formula; symmetry; case; functional; average volume per atom [Å³/atom]; experiment
FeYb₂H₆; Fm3̄m; -; r²SCAN; 9.1; -
Pb3GeTe4; I-43m; -; r2SCAN+rVV10; 33.5; -
Re₂PaGe; Fm3̄m; -; GGA-PBEsol; 17.2; -
ScS; P63/mmc; no spin; r²SCAN; 17.8; ScS (Fm-3m): volume 17.23 Å³/atom (diffraction)
AuCu3-type In₃Y; -; -; r²SCAN; 24.6; volume 24.33 Å³/atom (diffraction)
Co₂Fe₇; P3̄m1; -; r²SCAN; 11.5; -
Mg₂Ca₆O; Fm3̄m; -; r²SCAN; 29.8; -
DyTlSe₂; R3̄m; -; r2SCAN+rVV10; 28.4; -
MgGeSb₂; I4̄2d; -; r²SCAN; 31.4; -
half-Heusler TiCoAs; F-43m; -; r²SCAN; 14.4; -
NiMnAs; P4/nmm; -; r²SCAN; 13.9; -
BiAsTe₂S; R3m; -; rev-vdW-DF2; 28.6; -
Pd₂I₃Br; P4̄; -; r²SCAN; 32.6; -
3R-CaSi₂; R3̄m; -; r²SCAN; 22.4; CaSi2 (P-3m1): volume 22.25 Å³/atom (diffraction)
AlZnMgBiTe₂; P3m1; -; r2SCAN+rVV10; 31.1; -
Hg₂MgCs₂Te₄; C2/c; -; r2SCAN+rVV10; 37.8; -
BaCaCu4O8; Cmmm; -; r²SCAN; 14.2; -
BiLaTeO₆; P2₁2₁2₁; -; r²SCAN; 14.9; -
TaNb2Sn; P4/mmm; -; r²SCAN; 18.8; -
BeO; F-43m; -; r2SCAN+rVV10; 6.8; BeO (P63mc): volume 6.90 Å³/atom (diffraction)
PtTe5; P-3m1; -; r2SCAN+D4; 29.0; -
Sc5As2Te4; P2/m; -; r²SCAN; 25.6; -
Nb₂GeSi₂As; P4mm; -; GGA-PBEsol; 15.9; -
TaCrO₄; Imma; -; r2SCAN+U; 10.8; -
Ca₂PO₃N; Pnma; -; r²SCAN; 12.3; -
Cu2GeO3; Cmc21; -; r2SCAN+U; 13.6; -
AgTaO3; R-3c; -; r2SCAN+rVV10; 12.0; AgTaO3 (R3c): volume 12.10 Å³/atom (diffraction)
Sn₈NaRb₄TeBr₃Cl₁₆; P1; -; HSEsol; 31.6; -
FeSi₃; P2₁/m; -; r²SCAN; 13.6; -
InGeS; P3m1; -; r2SCAN+rVV10; 26.2; -
Al₆Ni₅O₁₄; P1̄; -; r²SCAN; 9.2; -
CsHf2Zr4As3Te6; C2/m; -; GGA-PBEsol; 30.9; -